{"compound": "orthorhombic lanthanum dititanate", "space_group": "Cmc21, No. 36", "method": "hybrid DFT (HSE06)", "calculated smallest direct band-gap energy Eg,dir [eV]": 4.61, "calculated Eg (with SOC) [eV]": 4.44, "observed": "La2Ti2O7 (P21): optical gap 4.0 eV; La2Ti2O7 (monoclinic perovskite, P21): band gap 3.8 eV"}
{"compound": "AuInSe2", "space_group": "I-42m, No. 121", "method": "hybrid DFT (HSE06)", "calculated smallest direct band-gap energy Eg,dir [eV]": 2.71}
{"compound": "MgMo2O4", "space_group": "Fd-3m", "method": "hybrid DFT (HSE06)", "calculated smallest direct band-gap energy Eg,dir [eV]": 2.62, "calculated Eg (with SOC) [eV]": 2.62, "mass per unit volume [g/cm³]": 5.71, "decomposition energy (negative if stable) [meV atom⁻¹]": 121}
{"compound": "Y3MoO6", "space_group": "Ia-3, No. 206", "method": "hybrid DFT (HSE06)", "calculated smallest direct band-gap energy Eg,dir [eV]": 2.80, "calculated Eg (with SOC) [eV]": 2.78, "mass per unit volume [g/cm³]": 5.41, "decomposition energy (negative if stable) [meV atom⁻¹]": 86}
{"compound": "stephanite (Ag5SbS4)", "method": "hybrid DFT (HSE06)", "calculated smallest direct band-gap energy Eg,dir [eV]": 1.57, "observed": "band gap 1.6 eV (stephanite)"}
{"compound": "Tl3PrS3", "space_group": "R-3, No. 148", "method": "hybrid DFT (HSE06)", "remark": "4f levels left out", "calculated smallest direct band-gap energy Eg,dir [eV]": 2.20, "calculated Eg (with SOC) [eV]": 2.12}
{"compound": "ZrSnSe4", "space_group": "P-3m1, No. 164", "method": "hybrid DFT (HSE06)", "calculated smallest direct band-gap energy Eg,dir [eV]": 1.79, "mass per unit volume [g/cm³]": 5.07, "decomposition energy (negative if stable) [meV atom⁻¹]": 0}
{"compound": "Sr2CuGaO3S", "space_group": "P4/nmm, No. 129", "method": "hybrid DFT (HSE06)", "calculated smallest direct band-gap energy Eg,dir [eV]": 2.05, "mass per unit volume [g/cm³]": 5.49, "decomposition energy (negative if stable) [meV atom⁻¹]": 18, "observed": "band gap 2.43 eV (powder, diffuse reflectance)"}
{"compound": "Zn2SnS4", "space_group": "I-42m, No. 121", "method": "r²SCANh", "calculated smallest direct band-gap energy Eg,dir [eV]": 2.86, "calculated Eg (with SOC) [eV]": 2.85, "mass per unit volume [g/cm³]": 3.98, "decomposition energy (negative if stable) [meV atom⁻¹]": 39}
{"compound": "strontium pyrotantalate (Sr2Ta2O7)", "space_group": "Cmcm, No. 63", "method": "hybrid DFT (HSE06)", "calculated smallest direct band-gap energy Eg,dir [eV]": 4.46, "calculated Eg (with SOC) [eV]": 4.43, "observed": "band gap 4.6 eV (powder), band gap 4.6 eV"}
{"compound": "Mg2HgCdSe4", "space_group": "I-4", "method": "hybrid DFT (HSE06)", "calculated smallest direct band-gap energy Eg,dir [eV]": 2.09}
{"compound": "CZTS (Cu2ZnSnS4)", "space_group": "I-4, No. 82", "method": "hybrid DFT (HSE06)", "calculated smallest direct band-gap energy Eg,dir [eV]": 1.31}
{"compound": "SrCu2O2", "space_group": "I41/amd, No. 141", "method": "HSEsol", "calculated smallest direct band-gap energy Eg,dir [eV]": 3.09, "mass per unit volume [g/cm³]": 5.76, "decomposition energy (negative if stable) [meV atom⁻¹]": 0, "observed": "band gap 3.3 eV (298 K), density 5.51 g/cm³ (single crystal, direct density measurement)"}
{"compound": "AsClF2", "space_group": "Ama2, No. 40", "method": "HSEsol", "calculated smallest direct band-gap energy Eg,dir [eV]": 6.03, "calculated Eg (with SOC) [eV]": 6.03, "mass per unit volume [g/cm³]": 2.42, "decomposition energy (negative if stable) [meV atom⁻¹]": 26}
{"compound": "ZnAlAsS", "space_group": "R3m, No. 160", "method": "hybrid DFT (HSE06)", "calculated smallest direct band-gap energy Eg,dir [eV]": 2.27, "calculated Eg (with SOC) [eV]": 2.17}
{"compound": "TlIn2GaTe4", "space_group": "I222, No. 23", "method": "hybrid DFT (HSE06)", "calculated smallest direct band-gap energy Eg,dir [eV]": 0.55}